Formula	Space group	System	Functional	Remark	Result	lab value
GaVC2	P63mc	-	PET-MAD-S 1.6 (machine-learned potential)	without LO-TO splitting	highest optical phonon frequency at Γ 852 cm^-1	-
Ta<sub>2</sub>O<sub>5</sub> (010)	Pmmn	19.5-Å-thick slab	PBEsol	-	calculated minimum vertical band gap 1.900 eV	bulk Ta2O5 (Amm2): band gap = 4.0 eV (powder, diffuse reflectance)
CdHgSTe	P3m1	-	LDA	-	lattice parameter along the a axis 4.311 angstrom; c lattice constant 7.071 angstrom; crystal density 6.897 g/cc; mean distance to the closest neighbouring atom 2.568 angstrom; separation of the closest pair of atoms 2.481 angstrom	-
TiNbO4	Imm2	-	PBEsol	-	V/N 17.9 A^3/atom	-
anhydrite (CaSO<sub>4</sub>)	-	(100) surface, 3.5-Å-thick slab	HSE06@PBE	-	calculated minimum vertical band gap 6.827 eV	-
β-Si<sub>3</sub>N<sub>4</sub>	P6<sub>3</sub>/m	neutral vacancy on the Si sublattice (V<sub>Si</sub>), 28-site supercell, μ_N at the N-rich limit	PBE	-	ΔE<sub>f</sub> 8.73 eV	-
L10 MnGa	P4/mmm	(110) surface, 11.3 Å film	PBE	-	density of states within about 0.2 eV of the Fermi energy 0.654 states/eV per atom; spin polarization around the Fermi energy -0.62 %; maximum spin magnetic moment on a single atom 3.038 μ_B	-
Al<sub>2</sub>TaNbN<sub>4</sub>O<sub>2</sub>	P1	neutral vacancy on the Al sublattice (V<sub>Al</sub>) (site 1 of 2), relative to the pure elements, supercell of 30 atoms	r2SCAN+D3(BJ)-ATM	doubtful: it includes the strain energy of another functional's geometry	ΔE<sub>f</sub> 11.05 eV	-
CoNiAl<sub>2</sub>	P4/mmm	-	PBE	-	lattice parameter along the a axis 2.889 angstrom; c lattice constant 5.701 angstrom	-
NiPdGeSi	Pm	-	LDA (VWN)	doubtful: it includes the strain energy of another functional's geometry	mixing energy relative to Ni<sub>2</sub>GeSi and Pd<sub>2</sub>GeSi in the Pmc21 structure 46.41 meV atom⁻¹	-
In<sub>5</sub>PAs<sub>4</sub>	Cm	In-site Ga (Ga<sub>In</sub>) (site 2 of 5), 1 out of 15	PBEsol	doubtful	ΔE<sub>sub</sub> -0.17 eV	-
CdTeMoO<sub>6</sub>	P-42<sub>1</sub>m	sheet, layer number N = 1	r2SCAN+D3(BJ)	-	hole effective mass (harmonic mean over directions) 3.537 m₀	-
2H-SnS<sub>2</sub>	P-3m1	sheet, N = 4 layers	PBE+D3(BJ)	-	VBM depth below vacuum 6.62 eV	SnS2 (P-3m1): ionisation energy = 6.44 eV (single crystal, 300 K, slight surface contamination, possible band bending, XPS)
AuIn2	Fm-3m	Si substituting for In, 1 in 16	r2SCAN	-	lattice parameter along the a axis 6.543 angstrom; average nearest-neighbor distance at the 4-coordinate dopant site 2.682 angstrom; relative change in mean atomic volume -1.307 %	-
MoCoSi (110)	F-43m	5.9-Å-thick slab	r2SCAN	-	total magnetic moment per atom 0.00 μB/atom	-
Mg<sub>2</sub>SnSiN<sub>4</sub>	I-4	-	PET-OMat-S (machine-learned potential)	without LO-TO splitting	highest optical phonon frequency at Γ 748 cm^-1	-
AuCuSn<sub>2</sub> (010)	Imm2	5.2-Å-thick slab	PBE	-	E<sub>vac</sub> − E<sub>F</sub> 4.42 eV	-
CrPtTe<sub>4</sub>	P-3m1	-	PET-OMat-S (machine-learned potential)	-	formation energy -0.32 eV/atom	-
ZrMoS<sub>4</sub>	P-6m2	neutral vacancy on the S sublattice (V<sub>S</sub>) (next to 3 Zr), relative to the pure elements, supercell of 24 atoms	PET-OMAD-S (machine-learned potential)	doubtful: it includes the strain energy of another functional's geometry	ΔE<sub>f</sub> 2.45 eV	-
HfTiSi<sub>2</sub>	Pmn2<sub>1</sub>	-	r2SCAN	doubtful: it includes the strain energy of another functional's geometry	formation energy -0.81 eV/atom	-
Rb<sub>2</sub>O<sub>6</sub>IBr	R3m	neutral O self-interstitial (O<sub>i</sub>), relative to the pure elements, supercell of 30 atoms	LDA	doubtful: it includes the strain energy of another functional's geometry	ΔE<sub>f</sub> 0.82 eV	-
Ti<sub>2</sub>CN	R-3m	neutral vacancy on the Ti sublattice (V<sub>Ti</sub>) (next to 6 C), relative to the pure elements, supercell of 32 atoms	PET-MAD-S 1.6 (machine-learned potential)	-	ΔE<sub>f</sub> 8.05 eV	-
Mg2CdZnO4	P3m1	neutral Zn vacancy, 32-atom cell	PBEsol	-	net spin magnetization integrated over the cell 2.002 μ_B; maximum spin magnetic moment on a single atom 0.341 μ_B	-
HfZrN<sub>2</sub> (110)	P4/mmm	4.5-Å-thick slab	PBEsol	-	mean distance to the closest neighbouring atom 2.196 angstrom; vertical distance between the film's topmost and bottommost nuclei 2.348 angstrom; separation of the closest pair of atoms 2.156 angstrom	-
SnGe	Iba2	-	PBE	-	calculated E<sub>g</sub> 0.00 eV	-
BaCdSbF	P4/nmm	-	HSE06@PBE	-	calculated minimum vertical band gap 0.858 eV	-
HfO2	Pca21	(100) surface, 7.9 Å film	HSE06@PBE	-	calculated minimum vertical band gap 5.907 eV	bulk HfO2 (phase not stated): smallest direct gap = 5.9 eV
HfZrMo<sub>2</sub>Si<sub>2</sub>	Pmc2<sub>1</sub>	neutral O interstitial defect (O<sub>i</sub>), 24-atom simulation cell	LAK	-	density of states within about 0.4 eV of the Fermi energy 0.396 states/eV per atom	-
HfTa<sub>2</sub>NbC<sub>4</sub> (010)	C2/m	4.8-Å-thick slab	PBEsol	-	density of states within about 0.2 eV of the Fermi energy 0.575 states/eV per atom	-
CdGePAs (11-20)	R3m	8.1-Å-thick slab	PBEsol	-	VBM depth below vacuum 4.85 eV	-
hcp Re	P6<sub>3</sub>/mmc	-	r2SCAN	-	density of states within about 0.4 eV of the Fermi energy 0.787 states/eV per atom	-
Si2GeSn	R3m	(11-20) surface, 6.1 Å film, hydrogen-capped	PBEsol	-	centre-to-centre vertical distance between the film's highest and lowest atoms other than hydrogen 4.209 angstrom; d<sub>min</sub> (non-H atoms only) 2.343 angstrom	-